We ran PET-MAD-S 1.6 (machine-learned potential) on hexagonal HfTiN2 (space group P-6m2, #187) and found that its volume is 10.5 Å³/atom.
We ran PET-MAD-S 1.6 (machine-learned potential) on tetragonal NaSbN2 (space group I-42d, #122) and found that its volume is 15.6 Å³/atom.
When 3C-SiC (space group F-43m, #216) is calculated with AM05, the volume is 10.3 Å³/atom. When SiC (F-43m) is measured, the volume is 10.35 Å³/atom (diffraction).
We ran PBEsol on CoAg3 (space group Pm-3m) and found that its volume is 15.3 Å³/atom.